Formula	Space group	Case	Theory	Result	experiment
body-centered cubic barium	-	at p = 3 GPa	revTPSS	volume 48.2 Å³ per atom	Ba (Im-3m) at ambient pressure: volume = 63.44 Å³/atom (300 K, diffraction)
LuScP₂O₈	I4̄m2, tetragonal	-	DFT-PBEsol	formation energy -3.06 eV per atom	-
Mg3HgSe4	P-43m	-	rev-vdW-DF2	volume 28.1 Å³ per atom	-
β-copper(I) chloride	-	-	PBE+D3(BJ)	hole mass (harmonic mean over directions) 0.783 m_e	CuCl (F-43m): hole mass = 2 m_e (experimental value from a literature table)
tantalum carbide	P6̄2m, hexagonal	-	MS2	density of states within about 0.2 eV of the Fermi level 0.619 states/eV per atom	-
Ta₆SnSb	Pm3̄, cubic	-	PET-OMAD-S (machine-learned potential)	bulk modulus 184 GPa	-
hexagonal-diamond Ge	P63/mmc	-	DFT-PBEsol	volume 22.8 Å³ per atom	Ge (Fd-3m): volume = 22.64 Å³/atom (298 K, diffraction)
Al3Pt	Pm-3n	-	PET-OMAD-S (machine-learned potential)	longitudinal speed of sound in a polycrystal 5.101 km/s; transverse speed of sound in a polycrystal 2.675 km/s; elastic Debye temperature 360.6 K	-